* KSr2Ni8Sn3 (Pnnm): PBE lattice constant a 10.90 Å, lattice constant b 12.29 Å, lattice constant c 4.131 Å
* PbSiAs2 (R3m), +0.75% biaxial strain in the (0001) plane: PBE+D3(BJ) lattice constant a 3.907 Å, lattice constant c 25.99 Å, density 5.585 g/cm³, mean distance to the nearest neighbour 2.462 Å, shortest distance from As to its first shell of neighbours 2.316 Å, longest distance from As to its first shell of neighbours 2.477 Å
* SnGe6Si (P3m1): r2SCAN lattice constant a 4.070 Å, lattice constant c 13.36 Å, density 5.050 g/cm³, mean distance to the nearest neighbour 2.460 Å
* MgCdZn2O4 (Cm), +1% biaxial strain in the (001) plane: PBE lattice constant a 12.39 Å, lattice constant b 3.405 Å, lattice constant c 5.800 Å, density 5.101 g/cm³, mean distance to the nearest neighbour 2.026 Å, shortest distance from Cd to its first shell of neighbours 2.176 Å
* cubic CsTlCl3 (Fm-3m): LDA lattice constant a 10.81 Å, density 4.664 g/cm³, mean distance to the nearest neighbour 2.852 Å, shortest distance from Cs to its first shell of neighbours 3.824 Å, longest distance from Cs to its first shell of neighbours 3.824 Å
* NaCuB2Te4 (I422), at 8 GPa: PBEsol lattice constant a 7.168 Å, lattice constant c 5.813 Å, density 6.879 g/cm³, mean distance to the nearest neighbour 2.412 Å, shortest distance from Te to its first shell of neighbours 2.248 Å, longest distance from Te to its first shell of neighbours 2.248 Å
* Ge6Si5C (P3m1), at 5 GPa: PBEsol lattice constant a 3.729 Å, lattice constant c 18.69 Å, density 4.340 g/cm³, mean distance to the nearest neighbour 2.260 Å, shortest distance from Si to its first shell of neighbours 2.199 Å, longest distance from Si to its first shell of neighbours 2.369 Å
* Zr2AlC MAX phase: PBEsol lattice constant a 3.291 Å, lattice constant c 14.52 Å, density 5.399 g/cm³, mean distance to the nearest neighbour 2.468 Å; vs experiment: a = 3.323, c = 14.57 Å (powder XRD), density 5.3 g/cm³ (theoretical density from lattice parameters)
* KNi2Se2 (I4/mmm): PBEsol lattice constant a 3.879 Å, lattice constant c 12.80 Å, density 5.419 g/cm³, mean distance to the nearest neighbour 2.542 Å; vs experiment: a = 3.904, c = 13.443 Å (diffraction)
* CaF2-type NiSi2, at 3 GPa: PBEsol lattice constant a 5.359 Å, density 4.958 g/cm³, mean distance to the nearest neighbour 2.320 Å, shortest distance from Ni to its first shell of neighbours 2.320 Å, longest distance from Ni to its first shell of neighbours 2.320 Å, change in volume -1.770 %; vs experiment: NiSi2 (cubic, Fm-3m) at ambient pressure: density 4.83 g/cm³ (298 K); NiSi2 (fluorite, Fm-3m) at ambient pressure: a = 5.39 Å
* W3MoCrN5 (P3m1), +1% uniaxial strain along [0001]: PBEsol lattice constant a 2.816 Å, lattice constant c 14.16 Å, density 13.14 g/cm³, mean distance to the nearest neighbour 2.138 Å, shortest distance from W to its first shell of neighbours 2.135 Å, longest distance from W to its first shell of neighbours 2.208 Å
* Chevrel phase Mo6CaS8, -0.8% uniaxial strain along [0001]: PBEsol lattice constant a 9.079 Å, lattice constant c 11.20 Å, density 5.435 g/cm³, mean distance to the nearest neighbour 2.415 Å, shortest distance from Mo to its first shell of neighbours 2.379 Å, longest distance from Mo to its first shell of neighbours 2.743 Å; vs experiment: unstrained Mo6CaS8 (rhombohedral, R-3): a = 9.19, c = 11.29 Å (hexagonal axes)
* Sr3Mn2O6 (R-3c): PBE+U lattice constant a 9.707 Å, lattice constant c 11.13 Å
* In2NP (P-4m2): PBEsol lattice constant a 3.846 Å, lattice constant c 5.414 Å, density 5.695 g/cm³, mean distance to the nearest neighbour 2.294 Å
* molybdomenite (PbSeO3), +1.6% biaxial strain in the (001) plane: rVV10 lattice constant a 4.606 Å, lattice constant b 5.701 Å, lattice constant c 6.645 Å, density 6.660 g/cm³, mean distance to the nearest neighbour 1.906 Å, shortest distance from Se to its first shell of neighbours 1.728 Å; vs experiment: PbSeO3 (P21/m): a = 4.544, b = 5.514, c = 6.634 Å (single crystal, single-crystal X-ray diffraction, on the paper's own axes); unstrained PbSeO3 (molybdomenite, P21/m): density 7.07 g/cm³
* BaCdPF (P4/nmm): r2SCAN lattice constant a 4.347 Å, lattice constant c 9.527 Å, density 5.529 g/cm³, mean distance to the nearest neighbour 2.675 Å; vs experiment: a = 4.33 Å (powder)